Simulation summary

Q: What does r²SCAN+rVV10 give for ordered BaSe0.8Te0.2 (I4/m) (fixed Sr5Se4Te cell)?
A: The calculated direct band gap is 1.750 eV.

Q: What does SCAN give for KCoSe2 (R3m)?
A: The calculated direct band gap is 1.467 eV.

Q: What does r²SCAN give for Cd3PBrI2 (Pm)?
A: The calculated direct band gap is 1.721 eV.

Task: estimate the HSE result for Sr2SnO4 (Cmce) (-3% equibiaxial strain in (100)).
Answer: calculated direct band gap 5.149 eV, strain energy 22.35 meV atom⁻¹ and half-trace of the in-plane stress tensor (compression negative) -8.409 GPa
In experiments on unstrained Sr2SnO4 (Cmce), the optical gap is 4.6 eV (roughly, at an unstated temperature, by optical absorption).